Calculated properties

Calculations on Mg4Ir10CoNiB4 (space group No. 83) (-3.6% (001) biaxial strain) with DFT-PBE yield a density of states within about 0.4 eV of the Fermi energy of 0.620 states/eV per atom, a spin polarisation in the vicinity of the Fermi level of -9.15 % and a largest local spin magnetic moment μ_spin of 1.523 Bohr magnetons.
In the lab, InGaO3 (β-Ga2O3 type, C2/m) shows a band gap of 3.3 eV (approximate). Calculations on InGaO3 (space group R32) with revTPSS yield a calculated direct gap Eg,dir of 1.728 eV.
Calculations on In2Al4As4BiP (space group No. 156) (pressurized to 1.5 GPa) with DFT-PBEsol yield a density of states within about 0.4 eV of the Fermi energy of 0.160 states/eV per atom.
With SCAN, we obtain for Ta2MoSi6 (space group No. 21) a density of states within about 0.2 eV of the Fermi energy of 0.295 states/eV per atom.
Calculations on YScAlN3 (space group P3m1) with RPBE yield an electron band mass of 0.29 m₀.
Calculations on Al3As2Sb (space group No. 20) with PBE0@PBE yield a calculated band gap of 2.49 eV.
With DFT-PBE, we obtain for Ba2TiMoO6 (space group No. 123) (-1% (001) biaxial strain) a density of states within about 0.2 eV of the Fermi energy of 0.246 states/eV per atom, an energy difference ΔE with respect to the unstrained lattice of 2.932 meV per atom and a mean in-plane stress (negative in compression) of -3.393 GPa.
When HfN (Fm-3m) is measured, the volume is 11.53 Å³/atom (diffraction). With PET-OMAD-S (machine-learned potential), we obtain for HfN (space group P63/mmc) (started as NiAs type) a mean atomic volume of 11.8 Å^3/atom.
With DFT (LDA), we obtain for Zn2PF (space group No. 187) a density of states within about 0.2 eV of the Fermi energy of 0.102 states/eV per atom.
With MACE-MPA-0 (machine-learned potential), we obtain for CdMnTi2O6 (space group R3) (-0.75% biaxial strain in the (0001) plane) a mean atomic volume of 11.7 Å^3/atom.
Experimentally, Al0.5Ga1.5O3 (alloy, monoclinic beta, C2/m) has a band gap of 5.15 eV (film, XPS energy loss onset). With PBE0@PBE, we obtain for Ga3AlO6 (space group No. 8) (+0.5% (100) biaxial strain) a calculated direct gap Eg,dir of 4.897 eV.
Calculations on Ca4Co4Si3 (space group No. 15) with DFT-PBE yield a lattice parameter a of 20.09 angstrom, a b of 5.633 angstrom, a lattice parameter c of 7.336 angstrom and a lattice parameter β (conventional cell) of 108.2 °.
With DFT-r2SCAN, we obtain for FeZnGeO4 (space group No. 62) a magnetic moment of 0.00 μ_B/atom.
With DFT (LDA), we obtain for ScGaO3 (space group No. 155) (remark: doubtful) an orientationally averaged effective hole mass (harmonic average) of 1.427 m₀.
With DFT-PBE, we obtain for Dy6Co3Sn14 (space group No. 25) a lattice parameter a of 4.494 angstrom, a b of 4.534 angstrom and a lattice parameter c of 27.04 angstrom.
Calculations on MoAl (space group No. 65) with PET-OMAD-S (machine-learned potential) yield a minimum optical phonon frequency ω_min at the Γ point (imaginary modes negative) of 85.03 cm⁻¹.
With DFT-PBEsol, we obtain for W3Mo2Si10 (space group No. 12) (+3% strain applied along the [010] axis) a density of states within about 0.4 eV of the Fermi energy of 0.132 states/eV per atom, an energy difference ΔE with respect to the unstrained lattice of 13.68 meV per atom and an axial stress under uniaxial loading (tensile positive) of 10.86 GPa.
With SevenNet-l3i5 (machine-learned potential), we obtain for HfZr2O6 (space group Immm) a formation energy per atom of -3.34 eV per atom.
With SCAN, we obtain for SnSi7 (space group No. 215) a mean atomic volume of 21.6 Å^3/atom.
As measured, unstrained LiInS2 (orthorhombic wurtzite-type (beta-NaFeO2 type), Pna21) has a band gap of 3.57 eV (single crystal, 300 K, optical absorption edge). Calculations on LiInS2 (space group No. 33) (sheared by +0.75% between the [100] and [010] axes) with DFT-PBE yield a calculated band gap of 2.20 eV.
With DFT-PBEsol, we obtain for TaMoIr2 (space group No. 123) a mean atomic volume of 15.1 Å^3/atom.
Calculations on CuAuO2 (space group No. 166) with DFT-PBE yield a density of states within about 0.2 eV of the Fermi energy of 0.497 states/eV per atom and a mean Fermi speed of 3.243 10⁵ m/s.
With SevenNet-l3i5 (machine-learned potential), we obtain for CaCdGeP2 (space group No. 186) (+2% strain applied along the [11-20] axis) a minimum optical phonon frequency ω_min at the Γ point (imaginary modes negative) of 21.51 cm⁻¹.
Calculations on CuFe2Co2Ni7 (space group No. 115) with DFT-PBEsol yield a magnetic moment of 1.03 μ_B/atom.
Calculations on Ni4Bi3Sb (space group No. 187) with DFT-r2SCAN yield a density of states within about 0.4 eV of the Fermi energy of 0.573 states/eV per atom.
With DFT-PBEsol, we obtain for Ge2SiN4 (space group No. 11) (-0.75% (001) biaxial strain) a mean atomic volume of 11.6 Å^3/atom.
Measurements on unstrained PbTiO3 (tetragonal perovskite, P4mm) find a bulk modulus of 82.4 GPa (powder, 298 K, Birch-Murnaghan fit, K0' fixed at 4, diamond-anvil X-ray diffraction). With DFT-PBE, we obtain for PbTiO3 (space group No. 221) (in the unit cell of PbHfO3) an incompressibility of 87 GPa.
With PET-MAD-S 1.6+D3(BJ) (machine-learned potential), we obtain for ZrCl4 (space group No. 13) ((010) plane strained biaxially by +2.4%, remaining dimensions unchanged) an energy difference ΔE with respect to the unstrained lattice of 2.990 meV per atom and a mean in-plane stress (negative in compression) of 0.659 GPa.
Calculations on FePt2Ni4 (space group No. 166) with DFT-PBE yield a formation energy per atom of -0.01 eV per atom.
With MS2, we obtain for CoAg2Al5 (space group No. 164) a magnetic moment of 0.13 μ_B/atom.
With MACE-MPA-0 (machine-learned potential), we obtain for CoPd (space group No. 166) a mean atomic volume of 13.5 Å^3/atom.
Calculations on MnFe2Ge (space group No. 225) with PET-OMat-S (machine-learned potential) (remark: not the ground state) yield a mean atomic volume of 11.5 Å^3/atom.